DFT results

Q: What does r2SCAN give for Sr2Ni2InSn5 [Amm2]?
A: The volume per atom is 24 Å³ per atom.

Q: What does PET-OMAD-S (machine-learned potential) give for α-quartz silica (-2% biaxial strain in the (0001) plane)?
A: The volume per atom is 12 Å³ per atom.
Experimentally, unstrained SiO2 (P3221) has a volume of 12.55 Å³/atom (diffraction).

Q: What does rVV10 give for carbon dioxide [#136] (at 4 GPa)?
A: The volume per atom is 11 Å³ per atom.
In experiments on CO2 (Pa-3) at ambient pressure, the volume is 14.82 Å³/atom (150 K, diffraction).

Q: What does HISS give for Cd2Zn3SSe4 [R3m] (-1.5% biaxial strain in the (11-20) plane)?
A: The volume per atom is 24 Å³ per atom.

Q: What does MACE-MPA-0 (machine-learned potential) give for BeCd3O4 [#121]?
A: The volume per atom is 14 Å³ per atom.

Q: What does SevenNet-l3i5 (machine-learned potential) give for CuY2S3 [#164]?
A: The volume per atom is 20 Å³ per atom.

Q: What does PBEsol give for MgZnO2 [#59] (+1% biaxial strain in the (100) plane)?
A: The volume per atom is 10 Å³ per atom.

Q: What does B1WC give for AlPS2Se2 [#1]?
A: The volume per atom is 24 Å³ per atom.